Within r²SCAN, UCo4B4 [P42/nmc] (remark: the magnetic order is undecided) is found to have a largest atomic moment of 1.48 μB, a magnetisation of 0.20 T, a size of the spin polarisation at Fermi level of 40 % and a lead of parallel spins over the best other order of -10 meV per magnetic atom. Cu<sub>2</sub>AlSi<sub>4</sub>O<sub>11</sub>(OH) [#1] was studied in r2SCAN+U+rVV10 (remark: the magnetic order is undecided), where its largest atomic moment equals 0.71 μB, its magnetisation equals 0.11 T and its lead of parallel spins over the best other order equals 0.0 meV per magnetic atom. Within r²SCAN, CsV4C4 [Cmmm] (remark: the magnetic order is undecided) is found to have a largest atomic moment of 0.29 μB, a magnetisation of 0.11 T, a size of the spin polarisation at Fermi level of 9 % and a lead of parallel spins over the best other order of -1 meV per magnetic atom. Within r²SCAN, Ni<sub>5</sub>Tl<sub>2</sub>Ga [#139] (remark: the magnetic order is undecided) is found to have a largest atomic moment of 0.53 μB, a magnetisation of 0.14 T, a size of the spin polarisation at Fermi level of 8 % and a lead of parallel spins over the best other order of 3.4 meV per magnetic atom. TiFeSb [#131] was studied in r²SCAN (remark: the magnetic order is undecided), where its largest atomic moment equals 1.95 μB, its magnetisation equals 0.20 T and its size of the spin polarisation at Fermi level equals 69 %. Within r²SCAN, Sc<sub>2</sub>MgC [#166] (remark: the magnetic order is undecided) is found to have a largest atomic moment of 0.46 μB, a magnetisation of 0.05 T, a size of the spin polarisation at Fermi level of 2 % and a lead of parallel spins over the best other order of 0.0 meV per magnetic atom. Within r2SCAN+U, Ca<sub>2</sub>FeScO<sub>6</sub> [#14] is found to have a largest atomic moment of 2.69 μB, a magnetisation of 0.00 T and a lead of parallel spins over the best other order of -7.4 meV per magnetic atom. HfNi<sub>5</sub> [#191] was studied in r²SCAN, where its largest atomic moment equals 0.44 μB, its magnetisation equals 0.25 T, its size of the spin polarisation at Fermi level equals 52 % and its lead of parallel spins over the best other order equals 15.9 meV per magnetic atom. Within r²SCAN, CoPt<sub>5</sub>P [#123] is found to have a largest atomic moment of 2.43 μB, a magnetisation of 0.00 T, a size of the spin polarisation at Fermi level of 0.00 % and a lead of parallel spins over the best other order of -20 meV per magnetic atom. As measured, BaRuO3 (3C cubic perovskite, Pm-3m) has a saturation moment per atom of 0.16 μB. BaRuO3 [Cmcm] was studied in r²SCAN, where its largest atomic moment equals 0.85 μB, its magnetisation equals 0.00 T and its lead of parallel spins over the best other order equals -134 meV per magnetic atom. CrFe<sub>2</sub>Pt<sub>4</sub> [#123] was studied in r²SCAN (remark: the magnetic order is undecided), where its largest atomic moment equals 3.35 μB, its magnetisation equals 0.00 T, its size of the spin polarisation at Fermi level equals 0.00 % and its lead of parallel spins over the best other order equals -119 meV per magnetic atom. Within r²SCAN, GeIr2O6 [Cmmm] is found to have a largest atomic moment of 0.37 μB, a magnetisation of 0.00 T, a size of the spin polarisation at Fermi level of 0.00 % and a lead of parallel spins over the best other order of -6 meV per magnetic atom. Within r²SCAN, NaCu<sub>6</sub>Ta<sub>8</sub>O<sub>24</sub> [#200] (remark: the magnetic order is undecided) is found to have a largest atomic moment of 0.18 μB, a magnetisation of 0.03 T, a size of the spin polarisation at Fermi level of 100 % and a lead of parallel spins over the best other order of 1 meV per magnetic atom. Within r²SCAN, V<sub>3</sub>Ni<sub>13</sub>Cu<sub>2</sub> [#65] (remark: the magnetic order is undecided) is found to have a largest atomic moment of 0.56 μB, a magnetisation of 0.10 T, a size of the spin polarisation at Fermi level of 20 % and a lead of parallel spins over the best other order of 0.0 meV per magnetic atom. When BaFeO2.5 (monoclinic vacancy-ordered perovskite, P21/c) is measured, the ordered moment is 3.8 μB (for Fe, 300 K, neutron powder diffraction). dibarium ferrite [#194] was studied in r2SCAN+U, where its largest atomic moment equals 3.94 μB, its magnetisation equals 0.00 T and its lead of parallel spins over the best other order equals -292 meV per magnetic atom. K7Na8MoC16 [Pm] was studied in r²SCAN (remark: the magnetic order is undecided), where its largest atomic moment equals 0.46 μB, its magnetisation equals 0.02 T and its lead of parallel spins over the best other order equals -1 meV per magnetic atom.